Cs2LiInF6:Cr³⁺ at 1.5 GPa was studied in VASP and PySCF (embedded CASSCF), where its ²E level equals 2.442 eV, its Stokes shift of the quartet T2 excited state equals 0.364 eV and its emission energy Eem equals 1.379 eV.
Within VASP (PBE, half hole), HS–Si–Si–OCH3 dimers at −1% strain is found to have a core-level shift (CLS) of O 1s of -0.38 eV and a Si(2p) core-electron binding energy shift at the left atom of 0.58 eV.
YRhIn intermetallic [P-62m] was studied in r²SCAN, where its E_f equals -0.83 eV atom⁻¹.
lead magnesium iodide (PbMgI4) [P-3m1] was studied in r²SCAN+rVV10, where its calculated density equals 5.38 g/cc, its E_hull (compound itself excluded from the hull) equals 21 meV atom⁻¹ and its atomisation energy per atom equals 2.74 eV atom⁻¹.
Within HSE, cerium thorium oxide (Ce2ThO6) [P-3m1] is found to have a calculated Eg (direct) of 3.58 eV.
lead magnesium iodide (PbMg2I6) [P-3m1] was studied in r²SCAN+rVV10, where its magnetic moment equals 0.00 Bohr magnetons per atom.
Within r²SCAN, TlVO3·H2O [P21] is found to have a V/N of 13.3 A^3/atom.
Within GGA-PBE, Rb2CF6 [I-42m] is found to have a magnetic moment of 0.00 Bohr magnetons per atom.
the In4AsSb3/AlGaSb2 heterostructure with an anion-first interface and −1% strain in AlGaSb2 was studied in GGA-PBEsol, where its barrier layer strain (absolute value) equals 5.26 %.
When YCo3 (R-3m) is measured, the volume is 14.79 Å³/atom (diffraction). Within r²SCAN, YCo3 intermetallic [R-3m] is found to have a V/N of 14.7 A^3/atom.
Within r²SCAN+rVV10, the (010) surface of LiInF4 [Pbcn] (against: InP) is found to have an IE (semilocal DFT) of 9.48 eV and an electron affinity χ from a semilocal functional of 4.30 eV.
As4XeKrO6 [P1] was studied in HSE, where its calculated bandgap equals 5.59 eV.
Si host + 1 B + 1 Si (config. 382817) was studied in r²SCAN, where its energy difference ΔE with respect to the starting configuration equals -0.65 eV.
Experiment gives AuSe (monoclinic, C2/m) a formation enthalpy of -7.9 kJ/mol (298 K). Within r²SCAN+rVV10, alpha-gold monoselenide is found to have an E_f of -0.09 eV atom⁻¹.
GaSb with 20% GaAs, doped with 10^19 cm⁻³ Zn, grown at 450 °C with anion share 0.3 was studied in VASP (PBEsol with hybrid band edges) (remark: in holes, at the solubility limit), where its log₁₀ of the upper limit on doping in cm⁻³ equals 19.71.
lithium lead zirconium fluoride (Li2PbZrF8) [I-4] was studied in r²SCAN, where its magnetic moment equals 0.00 Bohr magnetons per atom.
samarium(III) fluoride (SmF3) [P-3c1] was studied in r²SCAN, with faces that a learned potential relaxed and DFT didn't, where its E_f (5 nm NP, from slabs relaxed by MLIP, not DFT) equals -4.406 eV atom⁻¹.
Within VASP (PBEsol, Makov-Payne), the Si–vacancy pair in polar HfO2 (four-coordinated vacancy site, Δμ(O) = −1.5 eV) is found to have a first-electron relaxation energy of 1.25 eV, an optical ionisation energy of the first captured electron of 2.61 eV and a U (correlation energy) of -0.504 eV.
Within r²SCAN, strontium actinium hydride (SrAcH5) [I41md] is found to have an E_f of -0.66 eV atom⁻¹.
Within our DFT code (r²SCAN), an uncharged OV defect in a (+1.5, +1.5, 0)%-strained 3C-SiC crystal is found to have a z-axis Stark dipole moment of -1.66 D.
holmium platinum copper silicide (HoPtCuSi2) [P4/nmm] was studied in GGA-PBEsol, where its calculated density equals 9.88 g/cc and its electronic density of states at the Fermi level N(EF) equals 0.31 per eV per atom.
Experiment gives ZnS (F-43m) a band gap of 3.7 eV (sphalerite, 0 K). cubic zinc sulphide was studied in DD-RSH-CAM with spin-orbit coupling, where its calculated bandgap equals 4.06 eV.
AlVMoO7 [P21] was studied in r²SCAN, where its calculated density equals 3.18 g/cc, its E_hull (compound itself excluded from the hull) equals 48 meV atom⁻¹ and its atomisation energy per atom equals 5.87 eV atom⁻¹.
Within our DFT code (PBE), +1% strained Au/Pt(111) is found to have an εd − EF of -3.35 eV, a minimum energy change for swapping with a second-layer atom of 0.17 eV, an ORR overpotential of 0.734 V and a U_diss of 1.59 V.